First-principles data

Formula & Space group & Case & Method & Remark & Result & lab value \\
\hline
monoclinic CoNi3Si8 & C2/m & (100) biaxial strain, ε = +2% & r2SCAN & - & electronic density of states near the Fermi level (within about 0.4 eV) 0.187 states/eV per atom & - \\
layered LiCoO2 & R-3m & - & r2SCAN & - & elastic stiffness c33 242.2 GPa; elastic stiffness c44 67.42 GPa; Poisson's ratio from the Hill-averaged bulk and shear moduli 0.242; longitudinal wave velocity of the polycrystalline aggregate 7.667 km s⁻¹; speed of sound (shear waves, polycrystal) 4.472 km s⁻¹; Debye temperature from elastic wave velocities 740.2 K & Poisson's ratio 0.24 (pulse-echo ultrasound), longitudinal speed of sound 6.961 km/s (polycrystal, 95% dense, ultrasonic pulse-echo), transverse speed of sound 4.09 km/s (roughly, at 95% of full density, by pulse-echo ultrasound, on a textured polycrystal) \\
PbZnTe2 & P3m1 & - & HSE06@PBE & - & calculated smallest direct gap 1.380 eV & - \\
RuCo2PdSi8 & Pmmm & at 12 GPa & PBEsol & - & electronic density of states near the Fermi level (within about 0.4 eV) 0.283 states/eV per atom & - \\
Ge2STe & Cm & -1.2% uniaxial strain along [100] & PBE & - & energy difference ΔE with respect to the unstrained lattice 0.308 meV per atom; uniaxial stress (tension positive) -0.330 GPa & - \\
tetragonal TaO2F & P4/mmm & under uniaxial strain of +0.75% in the [110] direction & PBEsol & - & calculated Eg 1.45 eV & unstrained TaO2F (perovskite-type with empty A site, Pm-3m): band gap 4.1 eV (powder, diffuse reflectance) \\
LaTiO2S & P4/mmm & - & PBEsol & without LO-TO splitting & highest phonon wavenumber at q = 0 (without LO–TO splitting) 491 1/cm & - \\
orthorhombic InB7N8 & Cmm2 & at 8 GPa & r2SCAN+rVV10 & - & electron band mass 0.72 m_e & - \\